With CHGNet 0.3.0 (machine-learned potential), we obtain for Cd₂BaP₂ (P-3m1, trigonal) (using the BaCd₂As₂ cell parameters) a shear modulus (VRH average) of 6.45 GPa, a VRH Young's modulus of 18.03 GPa, a C11 of 37.41 GPa, a C12 of 24.46 GPa, a C13 of 25.35 GPa and a C33 of 38.03 GPa. With PET-OMat-S (machine-learned potential), we obtain for Mo₃TaCN (Cm, monoclinic) a shear modulus (VRH average) of 80.03 GPa, a VRH Young's modulus of 217.2 GPa, a Poisson's ratio (Hill) of 0.357, a longitudinal acoustic velocity (polycrystalline average) of 5.766 km s⁻¹, an isotropic aggregate V_S of 2.718 km s⁻¹ and a Debye temperature Θ_D from the average sound velocity of 390.9 K. In experiments on Se (P3121), the shear modulus is 9.2 GPa (hexagonal, 300 K, Voigt-Reuss-Hill average of measured single-crystal constants), the Young's modulus is 23.4 GPa (hexagonal, isotropic average of single-crystal elastic constants, ultrasonics), the C11 is 18.7 GPa (hexagonal, single crystal, 300 K), the C12 is 6.6 GPa (single crystal) and the C13 is 25.2 GPa (trigonal, single crystal, 298 K). With r²SCAN+rVV10, we obtain for Se (P3₁21, trigonal) a shear modulus (VRH average) of 11.36 GPa, a VRH Young's modulus of 28.82 GPa, a C11 of 22.61 GPa, a C12 of 8.48 GPa and a C13 of 21.40 GPa. With GFN1-xTB (tight binding), we obtain for B₂NP (P-6m2, hexagonal) (remark: doubtful: it relaxed to a cell whose proportions differ from the given one's by over 8%) a shear modulus (VRH average) of 18.18 GPa, a VRH Young's modulus of 51.65 GPa, a C11 of 402.8 GPa, a C12 of 392.1 GPa, a C13 of 12.03 GPa and a C33 of 30.94 GPa. Calculations on Mo₄W₄Nb₃Ta (Cm, monoclinic) with SevenNet-0 (machine-learned potential) yield a shear modulus (VRH average) of 30.29 GPa and a VRH Young's modulus of 87.13 GPa. Calculations on calcite-type CdCO₃ with DFT (PBE) yield a shear modulus (VRH average) of 31.85 GPa, a VRH Young's modulus of 85.40 GPa, a C11 of 163.8 GPa, a C12 of 83.52 GPa and a C13 of 64.97 GPa. With PET-OMat-S (machine-learned potential), we obtain for ZnLi₃ (Fm-3m, cubic) a shear modulus (VRH average) of 7.75 GPa, a VRH Young's modulus of 20.84 GPa, a C11 of 25.13 GPa, a C12 of 21.02 GPa, a C44 of 17.20 GPa and a Poisson's ratio (Hill) of 0.345. With PET-MAD-S 1.6 (machine-learned potential), we obtain for Al₄P₃As (R3m, rhombohedral) a shear modulus (VRH average) of 45.28 GPa, a VRH Young's modulus of 113.4 GPa, a C11 of 145.4 GPa, a C12 of 46.28 GPa, a C13 of 36.96 GPa and a C33 of 155.8 GPa. With EAM (force field), we obtain for Al₂PtTi (Pmc2₁, orthorhombic) a shear modulus (VRH average) of 33.51 GPa, a VRH Young's modulus of 92.31 GPa, a Poisson's ratio (Hill) of 0.378, a longitudinal acoustic velocity (polycrystalline average) of 4.728 km s⁻¹, an isotropic aggregate V_S of 2.097 km s⁻¹ and a Debye temperature Θ_D from the average sound velocity of 278.6 K. Calculations on Mo2CoNi2 (I4mm) with MACE-MPA-0 (machine-learned potential) yield a shear modulus (VRH average) of 60.84 GPa, a VRH Young's modulus of 166.2 GPa, a C11 of 313.1 GPa, a C12 of 139.8 GPa, a C13 of 174.2 GPa and a C33 of 258.7 GPa. Calculations on NiBiO₃ (R3c, rhombohedral) with SevenNet-l3i5 (machine-learned potential) (remark: doubtful: it relaxed to a cell whose proportions differ from the given one's by over 8%) yield a shear modulus (VRH average) of 48.45 GPa, a VRH Young's modulus of 126.6 GPa, a C11 of 198.6 GPa, a C12 of 102.1 GPa, a C13 of 77.85 GPa and a C33 of 118.9 GPa. Calculations on HfW2VO8 (P2/m) with MACE-MPA-0 (machine-learned potential) yield a shear modulus (VRH average) of 70.57 GPa and a VRH Young's modulus of 186.3 GPa.